Compound, Symmetry, Theory, Result, expt.
C15 ZrV2, Fd-3m, r2SCAN, ⟨σ_abs⟩/V over the 400–700 nm band for a small sphere in H₂O 11.3 μm² per μm³, -
Ti3AuN, Pm-3m, PBEsol, average volume per atom 14 Å³ per atom, -
SnTa2O6, C2/c, "a learned potential, at 300 K with vibrations, on a structure that the potential relaxed and DFT didn't", "finite-temperature volume V at 300 K (MLIP, vibrations included) 12.86 Å³ per atom", SnTa2O6 (Cc): volume = 12.85 Å³/atom (diffraction)
CsCu3S2, P-3m1, r²SCAN+rVV10, Fröhlich polaron coupling constant αe of conduction-band electrons 1.13; binding energy of the large electron polaron 16.2 meV; hole Fröhlich coupling constant α 1.48; large-polaron binding energy Ep (holes) 21.0 meV; ε_static (polaron model input) 6.4; mean LO-phonon energy ELO 14 meV, -